| formula | space group | case | method | remark | result | observed |
|---|---|---|---|---|---|---|
| MoPb₃O₆ | R-3, rhombohedral | - | DFT-r2SCAN | - | lowest Γ-point phonon frequency excluding acoustic modes (imaginary reported as negative) -79.07 cm-1 | - |
| InTiLa₂O₆ | R-3, rhombohedral | - | DFT-HSE06 | - | heat of formation -2.97 eV/atom | - |
| Al₂AgZr | P4/mmm, tetragonal | on the lattice of ZrCuAl2 | DFT (LDA) | - | near-Fermi-level density of states (DOS, window half-width ≈ 0.2 eV) 0.383 states/eV per atom; average v_F 5.836 10⁵ m/s | - |
| Ba4RhAsBrCl | P2/m | - | DFT-PBEsol | - | lowest Γ-point phonon frequency excluding acoustic modes (imaginary reported as negative) 34.75 cm-1 | - |
| LaAgSi | I41md | - | DFT-r2SCAN | - | cell length a 4.323 angstrom; cell parameter along the c axis 15.31 angstrom; volumetric mass density 6.379 g/cm3; mean distance to the closest neighbouring atom 2.775 angstrom | - |
| Al₂PSb | I-42d, tetragonal | - | MS2 | doubtful: it includes the strain energy of another functional's geometry | heat of formation -0.45 eV/atom | - |
| Be2SSe | P-4m2 | at 1.5 GPa | DFT-r2SCAN | - | cell length a 3.531 angstrom; cell parameter along the c axis 4.990 angstrom; volumetric mass density 3.444 g/cm3; mean distance to the closest neighbouring atom 2.143 angstrom; shortest Be–X distance (X in the first shell) 2.124 angstrom; maximum distance from Be to its first-shell neighbors 2.202 angstrom | - |
| CaLi₂Se₂ | P-3m1, trigonal | - | DFT-PBEsol | without LO-TO splitting | maximum zone-center phonon frequency (no LO-TO splitting) 356 cm-1 | - |
| Sr2CdO3 | P-3m1 | - | DFT-PBEsol | - | G_VRH 45.34 GPa; VRH Young's modulus 119.1 GPa; elastic tensor component C11 170.9 GPa; elastic tensor component C12 84.32 GPa; elastic tensor component C13 70.84 GPa | - |
| RhClBr₂ | C2/m, monoclinic | - | r2SCAN+D3(BJ)-ATM | - | cell volume per atom 25.1 Å³ per atom | - |
| Al₃Pt₄La | R-3m, rhombohedral | +2.25% biaxial strain in the (11-20) plane | DFT-r2SCAN | - | cell parameter along the c axis 27.52 angstrom; volumetric mass density 11.43 g/cm3; mean distance to the closest neighbouring atom 2.622 angstrom; shortest Al–X distance (X in the first shell) 2.526 angstrom; maximum distance from Al to its first-shell neighbors 2.775 angstrom; strain component in the direction normal to (11-20) -1.877 % | - |
| Pt₂PdTe₃Se₃ | R3, rhombohedral | - | DFT-r2SCAN | - | volumetric mass density 8.904 g/cm3; mean distance to the closest neighbouring atom 2.608 angstrom; cell length a 6.782 angstrom; cell parameter along the c axis 15.68 angstrom; mean interatomic distance between palladium and its 6 nearest neighbouring atoms 2.633 angstrom; mean interatomic distance between platinum and its 6 nearest neighbouring atoms 2.619 angstrom | - |
| GaRh₅CoMo | Pmmm, orthorhombic | - | DFT-HSE06 | - | cell volume per atom 13.3 Å³ per atom | - |
| In₂AgAsS₂ | I-4m2, tetragonal | at 1 GPa | evGW@r2SCAN | - | calculated minimum direct energy gap 0.733 eV | - |
| magnesite (magnesium carbonate) | R-3c, rhombohedral | at 10 GPa | PET-OMAD-S (machine-learned potential) | - | cell volume per atom 8.6 Å³ per atom | MgCO3 (R-3c) at ambient pressure: volume 9.31 Å³/atom (diffraction) |
| BGa₃Al₄N₈ | P3m1, trigonal | - | DFT-r2SCAN | - | harmonic mean of the directional hole effective masses 0.724 m₀ | - |